Simulation summary

| Compound | Symmetry | System | Functional | Remark | Result | experimental value |
|---|---|---|---|---|---|---|
| Cu<sub>5</sub>MgSc<sub>6</sub> (010) | Cmmm | 13.8 Å film | BEEF-vdW | - | density of states within about 0.2 eV of the Fermi level 0.858 states/eV per atom | - |
| Cd<sub>4</sub>MgS<sub>2</sub>Te<sub>3</sub> | R3m | - | PBEsol | - | formation energy -0.5 eV per atom | - |
| Ag<sub>4</sub>MoO<sub>8</sub>W | F-43m | - | PET-OMat-S (machine-learned potential) | doubtful: the cell and its end members may not have kept one structure | energy of mixing from Ag2MoO4 and Ag2WO4 in the Fd-3m structure -0.101 meV/atom | - |
| GePbSr | Pnma | - | HSE06 | - | density of states within about 0.4 eV of the Fermi level 0.392 states/eV per atom | - |
| In2AsSb | C2/m | (100) surface, 13.5 Å film | r2SCAN | - | work function 4.2 eV | - |
| InMgZn | - | film with its surfaces parallel to the (11-20) planes, about 9 Å thick, with Al for the outermost In | WC | - | density of states within about 0.2 eV of the Fermi level 0.494 states/eV per atom | - |
| Rb2PbSnGeSe4 | Cm | - | LDA | - | calculated band gap 0.8 eV | - |
| CdS<sub>2</sub>TeZn<sub>2</sub> | P3m1 | - | DD-PBE0 | - | calculated widest gap near the Fermi level 1.270 eV; calculated gap between filled and empty levels 1.270 eV | - |
| epsilon-indium sulphide | - | Te atom occupying an In lattice site (Te<sub>In</sub>), 1 in 16 | r²SCAN+D3(BJ) | - | substitution energy 3.6 eV | - |
| CdS<sub>4</sub>Zn<sub>3</sub> (010) | Cm | 3.9 Å film | HSE06 | - | calculated band gap 4.0 eV | Cd0.25Zn0.75S (alloy, P63mc): band gap = 3.2 eV (film, optical absorption) |
| AlGa<sub>3</sub>InP<sub>5</sub> (010) | Cm | 3.9 Å film | HSE12 | - | calculated smallest direct gap 2.962 eV | - |
| AgAl<sub>3</sub>Ba<sub>2</sub>Zn<sub>4</sub> | P-4m2 | - | LDA | - | density of states within about 0.4 eV of the Fermi level 0.538 states/eV per atom | - |